First-principles data

Within DFT-r2SCAN, the (010) surface plane of Mg-Pd compound MgPd4 (Cmmm, No. 65) is found to have a surface energy γ of 1.60 J/m2.
The (011) surface of Tl3PmCl6 (P21/c) was studied in r²SCAN+rVV10, where its surface energy γ equals 0.22 J/m2.
Within DFT-r2SCAN, Co2AlB2 (cobalt aluminum boride) (I41/amd, No. 141) is found to have a volume per atom of 8.9 A^3/atom.
In experiments on KNbO3 (orthorhombic perovskite, Amm2), the formation enthalpy is -1336 kJ/mol (powder, 298 K, oxide melt solution calorimetry with thermochemical cycle). Within DFT-r2SCAN, potassium niobium oxide (P4mm, No. 99) is found to have a formation energy per atom of -2.78 eV atom⁻¹.
Within DFT-r2SCAN, Mn2Pt2SbSe (P-4m2, No. 115) is found to have a bulk modulus K of 112 GPa.
Sr5CuIr4O18 (P1) was studied in DFT-r2SCAN, where its volume per atom equals 14.3 A^3/atom.
The (100) surface of Ni2SiO4 (Pnma) was studied in r²SCAN+U, where its adsorption energy E_ads of H2O on a surface metal or metalloid cation equals -1.15 eV, its adsorption energy E_ads of NH3 on a surface metal or metalloid cation equals -1.34 eV and its cation-site adsorption energy of H2O relative to that of NH3 equals 0.18 eV.
Mn5CuSb3 (manganese copper antimonide) (P4/nmm, No. 129) was studied in DFT-r2SCAN, where its volume per atom equals 18.6 A^3/atom.
Within an optimally tuned hybrid with spin-orbit coupling, Li3Ba4CuP4 (lithium barium copper phosphide) (P63/mmc, No. 194) is found to have a calculated electronic band gap of 1.34 eV.
Mg7Mn5Fe5Ge6O32 (P-1) was studied in r²SCAN+U, where its bulk modulus K equals 171 GPa.
CdBe3Te4 (cadmium beryllium telluride) (Pmn21, No. 31) was studied in r²SCAN+rVV10, where its shear modulus of elasticity equals 31 GPa and its elastic modulus (E) equals 79 GPa.
Within DFT-PBEsol, the CN2Ta6(11-22) surface (P312, No. 149) is found to have a surface energy γ of 3.40 J/m2.